Simulation summary

* magnesium gallium nitride (Mg<sub>3</sub>GaN) (space group Pm-3m, cubic): linear response in r²SCAN r2SCAN electron-phonon coupling strength 0.33
* L12 YAl3 (space group Pm-3m): phonons alone in r²SCAN, at 300 K electronic mean free path ℓ at T = 300 K calculated with r²SCAN 18.3 nm
* AuScS2 (space group R-3m): r2SCAN electronic part of the relative permittivity at the r²SCAN level 7.28
* titanium oxide (Ti<sub>3</sub>O) (space group P6<sub>3</sub>22, hexagonal): r2SCAN formation energy -1.51 eV atom⁻¹
* yttrium copper sulfide (YCuS<sub>2</sub>) (space group Pnma, orthorhombic): r2SCAN average volume per atom 20.7 A^3/atom [experiment: volume 21.06 Å³/atom (diffraction)]
* SiOS (space group Cmc2<sub>1</sub>, orthorhombic): r2SCAN average volume per atom 19.4 A^3/atom
* RhBe6 (space group P-6m2): r2SCAN average volume per atom 8.7 A^3/atom
* BaHf<sub>2</sub>GeS<sub>6</sub> (space group Pmc2<sub>1</sub>, orthorhombic): r2SCAN crystallographic density D<sub>x</sub> 5.19 g cm⁻³, signed distance to the hull of all other phases (positive above) 39 meV per atom, cohesive energy 5.28 eV atom⁻¹
* intermetallic Li<sub>2</sub>PbSn<sub>2</sub> (space group Cmmm, orthorhombic): r2SCAN average volume per atom 22.8 A^3/atom
* lanthanum cadmium sulfide (La<sub>2</sub>CdS<sub>4</sub>) (space group I-42d, tetragonal): r²SCAN+rVV10 average volume per atom 23.2 A^3/atom
* NOCl (space group Pnma): HSE06+D3 average volume per atom 21.4 A^3/atom
* Hf<sub>3</sub>Mo<sub>3</sub>GeAs<sub>2</sub> (space group P-62m, hexagonal): PBEsol net magnetic moment μ 0.00 μB/atom